First-principles data

| Formula | Space group | Functional | Result | measured |
|---|---|---|---|---|
| AgAl | P4/nmm | r²SCAN | V/N 16.5 A^3/atom | AgAl (R-3m): volume = 17.18 Å³/atom (diffraction) |
| TbInTa2O8 | P2, no. 3 | r²SCAN | maximum electromechanical coupling coefficient k_t² 7.5 %; highest longitudinal piezoelectric stress constant 1.67 C/m2; maximum effective transverse piezoelectric coefficient e31,f 3.31 C/m2; maximum energy harvesting figure of merit e31,f²/ε 38.1 GPa; hydrostatic piezoelectric coefficient dh 3.1 pC/N; lowest eigenvalue of the piezoelectric strain tensor d_3jk (field along polar axis 3) -4.0 pC/N | - |
| NbSiAs | P4/nmm, no. 129 | r2SCAN+rVV10 | magnetization M 0.00 Bohr magnetons per atom | - |
| CuPN2 | I-42d | HSE06 | computed minimum direct energy gap 3.72 eV; density 5.30 g cm⁻³; E_compound − E_competing phases -13 meV/atom | - |
| chalcopyrite ZnSiAs2 | I-42d, no. 122 | r2SCAN+D4 | minimum energy spacing between the highest and second-highest valence bands near the band edge 0.06 eV; hole effective mass in the lightest direction 0.29 m_0; maximum eigenvalue of the hole effective-mass tensor 0.40 m_0; vertical energy spacing from the valence band edge to the next band below 0.14 eV; mean effective mass m* of the heavier charge carrier 0.35 m_0; contrast between the preferred directions of electrons and holes 2.4 | - |
| BaS2 | I4/mcm, no. 140 | r2SCAN+rVV10 with independent particles and HSE06's gap | ion-clamped dielectric constant within the independent-particle approximation (IPA) 4.97; polarization anisotropy of the absorption onset 0.29 eV; theoretical maximum solar cell efficiency for a film 500 nm thick 4.3 %; absorption coefficient at 589 nm 0.00 per μm | - |
| BaMg3Cd2 | P6/mmm | r²SCAN | V/N 27.6 A^3/atom | - |
| Na2GaAlSi2O8 | P-4 | r²SCAN | hydrostatic piezoelectric coefficient dh 0.0 pC/N; max. piezoelectric shear coefficient d_shear 33.0 pC/N; maximum thickness-shear mode (TSM) coupling k² 19.3 % | - |
| Hf2N2Cl | P-3m1, no. 164 | r2SCAN+rVV10 | density 9.11 g cm⁻³; crystal binding energy relative to isolated atoms 6.68 eV per atom; electronic DOS g(EF) 0.459 per eV per atom | - |
| Mg2IrH3 | Fmmm, no. 69 | PBEsol | computed band gap Eg 0.00 eV | - |
| rock-salt SnS | - | r2SCAN+rVV10, harmonic | r2SCAN-calculated lowest optical vibrational frequency at Γ (minus sign for imaginary modes) -55 1/cm; highest zone-centre mode frequency from r²SCAN, neglecting LO–TO splitting -55 1/cm; r2SCAN frequency of the softest cell-doubling mode (imaginary shown as negative) -87 1/cm; largest-magnitude imaginary frequency in the r2SCAN phonon spectrum (shown as negative, 0 if none) -87 1/cm; highest phonon frequency calculated with r2SCAN 240 1/cm | - |
| Sn3As4 | R-3m, no. 166 | r2SCAN+rVV10 | density 6.57 g cm⁻³; E_compound − E_competing phases 57 meV/atom; crystal binding energy relative to isolated atoms 3.26 eV per atom; electronic DOS g(EF) 0.24 per eV per atom | - |